Calculations on Ru2Ta2CN [No. 6] with PET-OMat-S (machine-learned potential) (remark: without LO-TO splitting) yield a highest-frequency Γ mode without LO–TO splitting of 606 cm⁻¹.

With hybrid DFT (HSE06), we obtain for TiMnGa [I4mm] a CBM effective mass of 0.47 mₑ.

With DFT-PBEsol, we obtain for InIrHfMg [No. 216] a bulk modulus B0 of 148 GPa.

Calculations on InScMgCa [No. 216] with DFT (LDA) yield a volume of 23.4 Å^3/atom.

Calculations on ZnNa2SiS2Se2 [No. 42] ((010) biaxial strain, ε = -1.2%) with SCAN+rVV10 yield a volume of 23.3 Å^3/atom.

With DFT-PBEsol, we obtain for Zr3Y [No. 187] an elastic stiffness coefficient c13 of 51.53 GPa, an elastic stiffness coefficient c33 of 147.2 GPa, an elastic stiffness coefficient c44 of 32.66 GPa, a direction-averaged ωp of 3.229 eV, a Drude ħω_p (ab-plane component) of 3.402 eV and a ħω_p,c of 2.852 eV.

With DFT (r2SCAN), we obtain for RbCdCl3 [P63/mmc] (-0.75% biaxial strain in the (10-10) plane) a volume of 28.8 Å^3/atom. When unstrained RbCdCl3 (Pnma) is measured, the volume is 26.90 Å³/atom (diffraction).

With hybrid DFT (HSE06), we obtain for Ba2CuZnGe2 [P-6m2] a theoretical band gap of 0.00 eV.

Calculations on Al3Ge [No. 225] with vdW-DF-cx (remark: doubtful: the k-mesh, or the interpolation on it, may be too coarse) yield an average DOS within approximately ±0.2 eV of the Fermi level of 0.392 states/eV per atom and a mean carrier speed at the Fermi energy of 12.11 10⁵ m/s.

Calculations on D019 Rh3Mo with DFT (LDA) yield a volume of 13.6 Å^3/atom. In the lab, Rh3Mo (P63/mmc) shows a volume of 14.02 Å³/atom (diffraction).

Calculations on VW3CN3 [P-6m2] with WC (remark: doubtful: it includes the strain energy of another functional's geometry) yield a formation energy of -0.61 eV/atom.

Calculations on HgSrF4 [No. 129] ((2+2) SL) with SevenNet-l3i5 (machine-learned potential) yield a formation energy of -2.72 eV/atom.